Compound, Symmetry, System, Method, Remark, Result, experiment
triclinic SrBiAsO5, "P-1, #2", -, r²SCAN, -, lattice parameter a 5.858 angstrom; length of lattice vector b 7.065 angstrom; lattice parameter c 7.110 angstrom, -
orthorhombic Mn2FeGe3, "Cmmm, #65", -, r²SCAN, -, lattice parameter a 5.059 angstrom; length of lattice vector b 8.613 angstrom; lattice parameter c 4.095 angstrom; crystallographic density D_x 7.140 g/cm^3; average nearest-neighbour interatomic distance 2.496 angstrom; average nearest-neighbor distance around Mn (CN = 10) 2.511 angstrom, -
monoclinic Li3SbO4, "P2/c, #13", -, GGA-PBEsol, -, lattice parameter a 5.124 angstrom; length of lattice vector b 6.088 angstrom; lattice parameter c 5.125 angstrom; lattice parameter β (conventional cell) 108.6 deg, "a = 5.146, b = 6.079, c = 5.129 Å (single crystal, 293 K, single-crystal X-ray diffraction, on the paper's own axes)"
TiCr2, Fd-3m, "Ag substituting for Ti, 25% Ag", r²SCAN, -, lattice parameter a 6.812 angstrom; mean dopant–neighbour distance over the 16 closest atoms 2.871 angstrom; volume change per atom 0.167 %, -
hexagonal Mg3Sc3Rh2, "P-62m, #189", "lutetium replacing scandium (LuSc), 1 of 9 replaced", r²SCAN, -, lattice parameter a 7.548 angstrom; lattice parameter c 3.246 angstrom; mean dopant–neighbour distance over the 12 closest atoms 3.082 angstrom; volume change per atom 1.065 %, -
Rb3CrH6, Fm-3m, "Cs substituting for Rb (12-fold site), 1 in 12", r²SCAN, -, lattice parameter a 8.861 angstrom; mean dopant–neighbour distance over the 12 closest atoms 3.213 angstrom; volume change per atom 1.027 %, -
ZrFeNiSi2, I-4m2, -, r²SCAN, -, lattice parameter a 3.732 angstrom; lattice parameter c 9.676 angstrom, -
orthorhombic WHg2TlF6, "Immm, #71", -, r²SCAN, -, lattice parameter a 5.991 angstrom; length of lattice vector b 7.553 angstrom; lattice parameter c 9.608 angstrom; crystallographic density D_x 6.901 g/cm^3; average nearest-neighbour interatomic distance 2.252 angstrom; min. internuclear distance 1.893 angstrom, -
tetragonal YAu2Ga2, "I4/mmm, #139", -, r²SCAN, -, lattice parameter a 4.032 angstrom; lattice parameter c 12.12 angstrom, -
rhombohedral NbPo2H, "R3m, #160", -, HSE06+D3, -, lattice parameter a 3.630 angstrom; lattice parameter c 22.41 angstrom; crystallographic density D_x 9.972 g/cm^3; average nearest-neighbour interatomic distance 2.494 angstrom; mean interlayer distance 7.472 angstrom, -
PdPt3Ge2, Pmc21, -, r²SCAN, -, lattice parameter a 3.733 angstrom; length of lattice vector b 7.580 angstrom; lattice parameter c 6.593 angstrom; crystallographic density D_x 14.90 g/cm^3; average nearest-neighbour interatomic distance 2.437 angstrom; min. internuclear distance 2.395 angstrom, -
cubic Pt3Al, "Pm-3m, #221", "rhodium replacing aluminum (RhAl), 1 of 8 replaced", r²SCAN, -, lattice parameter a 3.894 angstrom; mean dopant–neighbour distance over the 12 closest atoms 2.764 angstrom; volume change per atom 0.372 %, -
tetragonal NpNi2Ge2, "I4/mmm, #139", -, GGA-PBEsol, not the ground state, lattice parameter a 3.985 angstrom; lattice parameter c 9.794 angstrom; crystallographic density D_x 10.67 g/cm^3; average nearest-neighbour interatomic distance 2.480 angstrom; min. internuclear distance 2.331 angstrom, c = 9.556 Å (ThCr2Si2 type)
CaGa2Ge, P4/mmm, -, r²SCAN, -, lattice parameter a 4.242 angstrom; lattice parameter c 4.456 angstrom; crystallographic density D_x 5.223 g/cm^3; average nearest-neighbour interatomic distance 2.999 angstrom; average nearest-neighbor distance around Ge (CN = 12) 3.050 angstrom, -
Heusler FeCo2Ge, Fm-3m, "Pd substituting for Fe, 1 in 8", r²SCAN, -, lattice parameter a 5.720 angstrom; mean dopant–neighbour distance over the 8 closest atoms 2.532 angstrom; volume change per atom 0.843 %, -
triclinic CoS26, "P1, #1", -, rVV10, -, lattice parameter a 8.651 angstrom; length of lattice vector b 8.663 angstrom; lattice parameter c 8.753 angstrom, -
monoclinic ordered InTe0.25S0.75, "Pm, #6", "antimony replacing tellurium (SbTe), 1 of 4 replaced", r²SCAN, -, lattice parameter a 4.763 angstrom; length of lattice vector b 4.092 angstrom; lattice parameter c 10.97 angstrom; mean dopant–neighbour distance over the 3 closest atoms 2.826 angstrom; volume change per atom -2.152 %, -
Fe3PtPd2, Cmmm, -, GGA-PBEsol, -, lattice parameter a 3.785 angstrom; length of lattice vector b 11.34 angstrom; lattice parameter c 3.709 angstrom, -
rhombohedral Ti2Mo3, "R-3m, #166", "chromium replacing molybdenum (CrMo) (8-fold site), 1 of 21 replaced", r²SCAN, -, lattice parameter a 4.422 angstrom; lattice parameter c 13.84 angstrom; mean dopant–neighbour distance over the 8 closest atoms 2.651 angstrom; volume change per atom -0.672 %, -
MgSiO3 post-perovskite, Cmcm, "Se substituting for Mg, 1 in 6", HSE, -, lattice parameter a 2.621 angstrom; length of lattice vector b 9.625 angstrom; lattice parameter c 7.500 angstrom; mean dopant–neighbour distance over the 8 closest atoms 2.492 angstrom; volume change per atom 16.98 %, -
rhombohedral Sn2Si5C6Ge, "R3m, #160", "boron replacing carbon (BC) (site 6 of 6), doped with 16.7% boron", r²SCAN, -, lattice parameter a 3.334 angstrom; lattice parameter c 59.30 angstrom; mean dopant–neighbour distance over the 4 closest atoms 2.037 angstrom; volume change per atom 3.481 %, -
cubic MnCo2In, "Fm-3m, #225", -, GGA-PBEsol, -, lattice parameter a 5.885 angstrom; crystallographic density D_x 9.372 g/cm^3; average nearest-neighbour interatomic distance 2.548 angstrom; average nearest-neighbor distance around In (CN = 8) 2.548 angstrom, -
NbMnRu2, P4/mmm, "Ti substituting for Mn, 1 in 8", GGA-PBEsol, -, lattice parameter a 4.263 angstrom; lattice parameter c 3.156 angstrom; mean dopant–neighbour distance over the 8 closest atoms 2.637 angstrom; volume change per atom 0.683 %, -
Zr6B2CS3, P-1, -, r²SCAN, -, lattice parameter a 3.504 angstrom; length of lattice vector b 7.307 angstrom; lattice parameter c 8.107 angstrom, -
triclinic In3N2P, "P1, #1", "germanium replacing nitrogen (GeN) (site 3 of 4), 1 of 8 replaced", r²SCAN, -, lattice parameter a 3.708 angstrom; length of lattice vector b 6.307 angstrom; lattice parameter c 10.21 angstrom; mean dopant–neighbour distance over the 4 closest atoms 2.559 angstrom; volume change per atom 5.056 %, -
tetragonal Na2LiTaS4, "P-42m, #111", "molybdenum replacing tantalum (MoTa), 1 of 4 replaced", r²SCAN, -, lattice parameter a 6.859 angstrom; lattice parameter c 6.070 angstrom; mean dopant–neighbour distance over the 4 closest atoms 2.242 angstrom; volume change per atom -0.589 %, -
tetragonal Mn3Co, "P4/mmm, #123", "nickel replacing cobalt (NiCo), 1 of 8 replaced", r²SCAN, doubtful: the cell may not be fully relaxed, lattice parameter a 2.966 angstrom; lattice parameter c 5.827 angstrom; mean dopant–neighbour distance over the 8 closest atoms 2.510 angstrom; volume change per atom -1.990 %, -
monoclinic ordered In0.5Al0.5N, "Cm, #8", "antimony replacing nitrogen (SbN) (site 2 of 6), 1 of 16 replaced", r²SCAN, -, lattice parameter a 10.90 angstrom; length of lattice vector b 6.746 angstrom; lattice parameter c 8.036 angstrom; mean dopant–neighbour distance over the 4 closest atoms 2.469 angstrom; volume change per atom 6.863 %, -
orthorhombic AgCuS, "Cmcm, #63", "phosphorus replacing sulfur (PS), 1 of 8 replaced", r²SCAN, -, lattice parameter a 3.862 angstrom; length of lattice vector b 6.831 angstrom; lattice parameter c 8.333 angstrom; mean dopant–neighbour distance over the 5 closest atoms 2.308 angstrom; volume change per atom -0.079 %, -
tetragonal Pt4AgTe8, "I-4m2, #119", -, r²SCAN, -, lattice parameter a 8.033 angstrom; lattice parameter c 11.36 angstrom, -
Sn6Sb2TeSe3, P-1, "S substituting for Se (site 2 of 2), 1 in 9", r²SCAN, "doubtful: the cells may differ in a second way, such as a distortion that only some of them made, so their differences needn't come from the stated change", lattice parameter a 4.352 angstrom; length of lattice vector b 8.534 angstrom; lattice parameter c 9.804 angstrom; mean dopant–neighbour distance over the 6 closest atoms 3.075 angstrom; volume change per atom 1.930 %, -
vacancy-ordered double perovskite Rb2TiBr6, -, "antimony replacing titanium (SbTi), 1 of 4 replaced", r²SCAN, -, lattice parameter a 10.63 angstrom; mean dopant–neighbour distance over the 6 closest atoms 2.688 angstrom; volume change per atom 2.088 %, -